As measured, Na3CuO3 (Cmce) has a volume of 12.85 Å³/atom (diffraction). SevenNet-0 (machine-learned potential) predicts that tetragonal Na$_3$CuO$_3$ (space group P4$_2$/mnm, #136) has a volume of 13.7 Å³/atom.
PBE predicts that orthorhombic Sr$_4$PdPb (space group Pmn2$_1$, #31) (uniaxial [010] strain of -2.4%) has a volume of 36.9 Å³/atom.
MACE-MPA-0 (machine-learned potential) predicts that tetragonal Fe$_6$CoPtNi$_2$ (space group P4mm, #99) has a shear modulus (Hill average) of 59.27 GPa, a Young's modulus (Hill average) of 160.6 GPa, an elastic constant C11 of 255.1 GPa, an elastic constant C12 of 114.2 GPa, an elastic constant C13 of 179.7 GPa and an elastic constant C33 of 205.9 GPa.
PBE gives CaHgPbSe3 (space group P-6) (remark: doubtful: the gap is so narrow that the bands may be inverted) a hole mass (harmonic mean over directions) of 0.459 m_e.